crystal  symmetry  case  method  remark  result  experiment
rhombohedral SnPb3S8  R-3  -  HSE  -  crystal density 5.027 g cm⁻³; ⟨d_NN⟩ 2.373 Å; lattice parameter along the a axis 9.816 Å; unit cell dimension c 11.84 Å; mean Pb–neighbor distance (6 nearest neighbors) 2.992 Å; mean Sn–neighbor distance (6 nearest neighbors) 2.935 Å  -
Mg2NCl  R-3m  -  r²SCAN  -  crystal density 2.920 g cm⁻³; ⟨d_NN⟩ 2.296 Å; lattice parameter along the a axis 3.293 Å; unit cell dimension c 17.82 Å; mean distance between the magnesium site and the 3 closest atoms 2.149 Å  a = 3.299, c = 17.857 Å (powder X-ray diffraction)
cubic LiMoOsAl  F-43m  -1.2% (001) biaxial strain  r²SCAN  -  crystal density 9.758 g cm⁻³; ⟨d_NN⟩ 2.606 Å; distance from lithium to the closest atom in its first coordination shell 2.606 Å; maximum first-shell bond length around lithium 2.606 Å; relative change in the (001) interplanar spacing 1.367 %  -
cubic Mg4Cu4SnSb3  P-43m  -  GGA-PBEsol  -  crystal density 5.943 g cm⁻³; ⟨d_NN⟩ 2.663 Å; lattice parameter along the a axis 6.157 Å; mean Sn–neighbor distance (4 nearest neighbors) 2.657 Å; mean Sb–neighbor distance (4 nearest neighbors) 2.669 Å  -
hexagonal LaPtP  P-6m2  -  r²SCAN  -  crystal density 9.517 g cm⁻³; ⟨d_NN⟩ 2.692 Å; lattice parameter along the a axis 4.230 Å; unit cell dimension c 4.110 Å; mean distance between the lanthanum site and the 12 closest atoms 3.192 Å  -
tetragonal Hf4Ge4SeS3  I4mm  -  r²SCAN  -  crystal density 9.197 g cm⁻³; ⟨d_NN⟩ 2.672 Å; lattice parameter along the a axis 5.158 Å; unit cell dimension c 16.01 Å; mean Se–neighbor distance (5 nearest neighbors) 2.747 Å; mean S–neighbor distance (5 nearest neighbors) 2.738 Å  -
cubic Be4IrIn  F-43m  -  r²SCAN  -  crystal density 8.879 g cm⁻³; ⟨d_NN⟩ 2.362 Å; lattice parameter along the a axis 6.355 Å; mean distance between the indium site and the 16 closest atoms 2.666 Å  -
orthorhombic Hf2NiSi2  Immm  -  r²SCAN  -  crystal density 10.17 g cm⁻³; ⟨d_NN⟩ 2.476 Å; lattice parameter along the a axis 3.651 Å; unit cell dimension b 5.187 Å; unit cell dimension c 8.139 Å; mean distance between the nickel site and the 4 closest atoms 2.290 Å  -
Ag3Zn2Al  Cmmm  -  r²SCAN  -  crystal density 8.512 g cm⁻³; ⟨d_NN⟩ 2.722 Å; Ag-site bond distance averaged over the first neighbor shell 2.814 Å  -
orthorhombic MgCuZn2O4  Pmm2  -  rVV10  -  crystal density 4.464 g cm⁻³; ⟨d_NN⟩ 1.977 Å; lattice parameter along the a axis 3.697 Å; unit cell dimension b 7.187 Å; unit cell dimension c 3.957 Å; mean distance between the copper site and the 4 closest atoms 1.980 Å  -
BeZn3Te4  P-43m  -  r²SCAN  -  crystal density 5.498 g cm⁻³; ⟨d_NN⟩ 2.543 Å; lattice parameter along the a axis 6.001 Å; mean Zn–neighbor distance (4 nearest neighbors) 2.638 Å; mean Be–neighbor distance (4 nearest neighbors) 2.487 Å  -
tetragonal Mn4Pd  I4/mmm  -  GGA-PBEsol  not the ground state  crystal density 9.530 g cm⁻³; ⟨d_NN⟩ 2.453 Å; lattice parameter along the a axis 2.538 Å; unit cell dimension c 17.65 Å; mean distance between the manganese site and the 14 closest atoms 2.637 Å  -